First-principles data

compound, space group, system, functional, remark, result, lab value
Fe3CoMn2, P3m1, -, GGA-PBEsol, -, volume 10.0 Å^3/atom, -
TaVMoO8, P1, P1 order with 80% unlike pairs, r²SCAN, -, volume 13.3 Å^3/atom, -
TaMoS4, P-6m2, at 0.5 GPa, PBE+D3(BJ), -, volume 17.9 Å^3/atom, -
K2BaCo2F8, "R-3m, no. 166", -, PBE+U, -, magnetization M 0.46 μ_B/atom, -
Cu3AsP2Cl2, "Fmm2, no. 42", -, PET-OMAD-S (machine-learned potential), -, min. optical phonon freq. at Γ (imag. as negative) -48.25 cm^-1, -
Ru2FeNi, C2/m, "+2.4% biaxial strain in the (001) plane, other dimensions held", GGA-PBE, -, computed VBM–CBM gap 0.00 eV, -
AgTl, "P4/mmm, no. 123", with the lattice vectors of AgCd, RPBE, -, average DOS within approximately ±0.2 eV of the Fermi level 0.344 states/eV per atom, -
Ir3Te5Se, "Cm, no. 8", "(010) biaxial strain, ε = +0.8%", PET-MAD-S 1.6 (machine-learned potential), -, strain-induced change in total energy 1.500 meV atom⁻¹; average in-plane stress (tensile positive) 1.287 GPa, -
Sr2ZrTiO6, I4/m, "-2.25% uniaxial strain along [110], other dimensions held", rev-vdW-DF2, doubtful, hole conductivity effective mass (directional harmonic mean) 2.039 m_0, -
Mg2CdZnO4, P4/mmm, -0.5% biaxial strain in the (100) plane, PW91, without LO-TO splitting, ω_max(Γ) 559 cm^-1, -
Mn2SSe, P-6m2, at 20 GPa, GGA-PBEsol, -, average Fermi velocity 2.621 10⁵ m/s; maximum site-projected spin moment 1.957 Bohr magnetons, -
ScAl3O6, "R3, no. 146", -, vdW-DF, -, E_f -3.28 eV per atom, -
Al2Co, "P4/mmm, no. 123", -, GGA-PBEsol, -, average DOS within approximately ±0.4 eV of the Fermi level 0.453 states/eV per atom; maximum zone-centre vibrational frequency of the computational cell 420.4 cm^-1, -
ScGa2AlO6, "P-6m2, no. 187", -, GGA-PBEsol, -, computed VBM–CBM gap 2.57 eV, -
fcc Cu, -, "(110) biaxial strain, ε = +1.5%", GFN1-xTB (tight binding), -, volume 14.1 Å^3/atom, unstrained Cu (Fm-3m): volume = 11.81 Å³/atom (diffraction)
Ge2SiN4, "Cc, no. 9", -, PET-MAD-S 1.6 (machine-learned potential), -, volume 10.6 Å^3/atom, -
AuInSTe, "R3m, no. 160", -, GGA-PBEsol, "doubtful: the average over energy may be far from the value at the Fermi level itself, and can even change the other way", average DOS within approximately ±0.2 eV of the Fermi level 0.087 states/eV per atom, -
Pt3NiSi4, "Pm, no. 6", "+3% biaxial strain parallel to (001), zero out-of-plane strain", PET-OMat-S (machine-learned potential), -, strain-induced change in total energy 28.24 meV atom⁻¹; average in-plane stress (tensile positive) 9.542 GPa, -
Ti, Im-3m, -, MEAM (force field), doubtful: the cell is unstable against strain in DFT, G_Hill 38.12 GPa; aggregate Young's modulus Y (VRH) 102.9 GPa; Poisson's ratio (Voigt–Reuss–Hill average) 0.350, "shear modulus = 15.3 GPa (β (bcc), 1273 K, average computed from measured single-crystal constants); Ti (P63/mmc): Young's modulus = 110 GPa (annealed); Ti (hcp, P63/mmc): Poisson's ratio = 0.33"
In2PSb, "R3m, no. 160", -, PET-OMat-S (machine-learned potential), without LO-TO splitting, ω_max(Γ) 277 cm^-1, -
Bi3SbSe6, -, two-dimensional crystal, GGA-PBE, -, EA 4.99 eV, -
CaMg, "Imma, no. 74", -, MACE-MPA-0 (machine-learned potential), -, volume 31.8 Å^3/atom, -
W3MoS8, "P-6m2, no. 187", at 1.5 gigapascals, r²SCAN, -, electron band mass 0.52 m_0, -
Sc, Fm-3m, -, GGA-PBEsol, -, elastic tensor component C44 35.03 GPa; Poisson's ratio (Voigt–Reuss–Hill average) 0.302; v_L (polycrystal) 5.249 km s⁻¹; polycrystalline transverse sound velocity 2.797 km s⁻¹; Θ_D (elastic) 324.5 K, "Sc (P63/mmc): longitudinal speed of sound = 5.57 km/s (polycrystal, transducer transit time), transverse speed of sound = 3.07 km/s, Debye temperature = 360 K (calorimetric, low-temperature limit); Sc (α, P63/mmc): Poisson's ratio = 0.279"